Volume: calculated and measured

C9H5O5Re (P-1). In the lab it is 12.25 Å³/atom (183 K, diffraction). Calculations give 11.53 Å³/atom with r²SCAN+rVV10.

Sr8Ga7 (P213). Experiment gives 32.43 Å³/atom (diffraction). Calculations give 32.09 Å³/atom with r2SCAN.

Li2Mg2(SO4)3 (Pbcn). Measurements give 11.87 Å³/atom (diffraction). Calculations give 11.91 Å³/atom with r2SCAN.

antifluorite Rb2O. In the lab it is 25.52 Å³/atom (diffraction). Calculations give 25.16 Å³/atom with r²SCAN+D3(BJ), 25.62 Å³/atom with PET-OMATPES (a learned potential that was trained on r²SCAN), at its own relaxed structure and not DFT's, 27.04 Å³/atom with PBE, 25.88 Å³/atom with AM05, 24.97 Å³/atom with PBEsol, 25.9 Å³/atom with HSE06, 23.26 Å³/atom with LDA and 25.61 Å³/atom with r2SCAN.

parapierrotite (TlSb5S8). Experiment gives 25.42 Å³/atom (diffraction) and 25.42 Å³/atom (diffraction). Calculations give 25.68 Å³/atom with r²SCAN+rVV10.

Au3Cd5 (I4/mcm). In the lab it is 19.25 Å³/atom (diffraction). Calculations give 19.78 Å³/atom with r2SCAN and 19.37 Å³/atom with r²SCAN+rVV10.

Ca7Ge6 (Pnma). Measurements give 25.75 Å³/atom (diffraction). Calculations give 25.61 Å³/atom with r2SCAN.

Be(NO3)2·4H2O (I-42d). Measurements give 10.08 Å³/atom (diffraction). Calculations give 9.53 Å³/atom with r²SCAN+rVV10.

C8H16O4 (I4). Experiment gives 8.06 Å³/atom (150 K, diffraction). Calculations give 7.59 Å³/atom with r²SCAN+rVV10.

B10F12 (I41/a). In the lab it is 12.87 Å³/atom (diffraction). Calculations give 11.78 Å³/atom with r²SCAN+rVV10.

C5H9NO3S (P212121). In the lab it is 9.76 Å³/atom (298 K, diffraction). Calculations give 8.91 Å³/atom with r²SCAN+rVV10.

TbBi2O4Cl (P4/mmm). In the lab it is 16.63 Å³/atom (diffraction). Calculations give 16.81 Å³/atom with r2SCAN, 16.6 Å³/atom with r²SCAN+D4 and 16.8 Å³/atom with HSE06.

C4H12CuN10O8 (P21/c). In the lab it is 9.42 Å³/atom (296 K, diffraction). Calculations give 8.88 Å³/atom with r²SCAN+rVV10.

CeCuGe (P63/mmc). In the lab it is 20.97 Å³/atom (diffraction). Calculations give 19.64 Å³/atom with PBEsol, 21.17 Å³/atom with r2SCAN, 20.59 Å³/atom with PET-OMat-S (machine-learned potential), 19.56 Å³/atom with AM05, 21.53 Å³/atom with HSE06 and 20.71 Å³/atom with PBE.

Eu3Fe5O12 (Ia-3d). Measurements give 12.20 Å³/atom (diffraction). Calculations give 11.13 Å³/atom with LDA, 12.48 Å³/atom with B3LYP, 12.17 Å³/atom with revPBE+D3, 12.31 Å³/atom with PBE, 12.15 Å³/atom with PBE0, 11.7 Å³/atom with PBEsol, 12.05 Å³/atom with r²SCAN0 and 12.15 Å³/atom with r2SCAN.

TlCrP2O7 (P21/c). Experiment gives 13.25 Å³/atom (diffraction). Calculations give 13.35 Å³/atom with r²SCAN+U.